First-principles data

* SrPt₂O₆ in P-31m: SG4 density of states within about 0.4 eV of the Fermi level 0.803 states/eV per atom
* Ba2PtCuSb2 in P-6m2: MS-PBEl (remark: doubtful) density of states within about 0.4 eV of the Fermi level 0.368 states/eV per atom
* La₄NP₂Sb in Cmcm: GGA-PBEsol density of states within about 0.4 eV of the Fermi level 0.202 states/eV per atom
* Fe2Co5Ni4Pd in C2/m: r²SCAN density of states within about 0.4 eV of the Fermi level 0.776 states/eV per atom, spin polarisation near the Fermi level -66.87 %, largest spin moment on one atom 3.083 μB
* ZrSc₅Fe₄Cu₂ in I4/mmm: r²SCAN (remark: doubtful: the average over energy may be far from the value at the Fermi level itself, and can even change the other way) density of states within about 0.4 eV of the Fermi level 0.570 states/eV per atom
* MgRh₂Pt in P4/mmm, V_Pt⁰, 32-atom cell: rMS-RPBEl density of states within about 0.4 eV of the Fermi level 0.880 states/eV per atom
* Pt₅PdGe₂Si in Cm, V_Pt⁰ (site 1 of 3), 27-atom cell: HSE density of states within about 0.4 eV of the Fermi level 0.166 states/eV per atom
* Hf₇TiC₆N₂ in Cm, B_N (site 2 of 2), 1 in 4: GGA-PBEsol (remark: doubtful: it relaxed to a cell whose proportions differ from the given one's by over 8%) density of states within about 0.4 eV of the Fermi level 0.161 states/eV per atom
* Hf₂TiPt₉ in P4/mmm, V_Pt⁰ (site 3 of 4), 24-atom cell: TM density of states within about 0.4 eV of the Fermi level 0.434 states/eV per atom
* PtCuAl₂ in Fm-3m, Pt_Al⁰, 32-atom cell: LDA density of states within about 0.4 eV of the Fermi level 0.262 states/eV per atom
* WMo₈Pt₃ in P2/m, V_Mo⁰ (site 1 of 5), 24-atom cell: v2-sregTM density of states within about 0.4 eV of the Fermi level 0.899 states/eV per atom
* ZrTiSe₄ in P2/m, Ru_Ti, 1 in 4: r2SCAN+rVV10 density of states within about 0.4 eV of the Fermi level 0.298 states/eV per atom, spin polarisation near the Fermi level -22.79 %, net spin moment of the cell 1.297 μB, largest spin moment on one atom 0.865 μB
* Fe11Ni2Co2Pt in P1, close pair: HSE density of states within about 0.4 eV of the Fermi level 0.309 states/eV per atom, spin polarisation near the Fermi level -24.99 %, net spin moment of the cell 38.02 μB, largest spin moment on one atom 3.189 μB
* ZrNi5Al4 in P4/mmm, neutral Zr vacancy, 40-atom cell: TM density of states within about 0.4 eV of the Fermi level 0.535 states/eV per atom
* Zr₄C₂O in P-1: HSE density of states within about 0.4 eV of the Fermi level 0.255 states/eV per atom
* TaNb₇C₄ in Cm, close pair: r2SCAN+SOC density of states within about 0.4 eV of the Fermi level 0.344 states/eV per atom
* Co2AlSi2 in P-3m1, Mo substituting for Co, 1 in 12: LDA density of states within about 0.4 eV of the Fermi level 0.414 states/eV per atom
* ζ′-Ag₂Ga: GGA-PBEsol density of states within about 0.4 eV of the Fermi level 0.311 states/eV per atom
* full-Heusler Co₂FeAl: LDA density of states within about 0.4 eV of the Fermi level 0.688 states/eV per atom, spin polarisation near the Fermi level -35.24 %, largest spin moment on one atom 2.603 μB [measured: CoFe0.5Al0.5 (Pm-3m): ordered moment = 2.68 μB (film, 10 nm, for Fe, 300 K, XMCD sum rules)]
* Pd₂AuZn₃ in P4/mmm, Zn_Pd⁰, 24-atom cell: GGA-PBEsol density of states within about 0.4 eV of the Fermi level 0.329 states/eV per atom
* La₄SbP₂Se in P2/m: r²SCAN density of states within about 0.4 eV of the Fermi level 0.306 states/eV per atom
* BaMg₂Au₃ in P4/mmm: r²SCAN density of states within about 0.4 eV of the Fermi level 0.416 states/eV per atom
* CaNi2RuO6 in R3, neutral Ni vacancy (site 2 of 2), 40-atom cell: optB88-vdW+U (remark: doubtful) density of states within about 0.4 eV of the Fermi level 0.621 states/eV per atom, spin polarisation near the Fermi level -9.78 %, net spin moment of the cell 6.823 μB, largest spin moment on one atom 1.620 μB
* V8Zn in I4/mmm, neutral V vacancy (next to 13 V and 1 Zn), 27-atom cell: SOGGA11 density of states within about 0.4 eV of the Fermi level 1.288 states/eV per atom